Simulation summary

| crystal | space group | case | theory | result | measured |
|---|---|---|---|---|---|
| NaInTe2 | I4/mcm | at 0.5 GPa | r2SCAN | theoretical smallest valence-to-conduction band gap at the same k-point 1.143 eV | - |
| rhombohedral CuCrS2 | R3m, #160 | - | LDA | largest atomic spin magnetic moment 2.758 μB | ordered moment 2.37 μB (for Cr, by neutron diffraction) |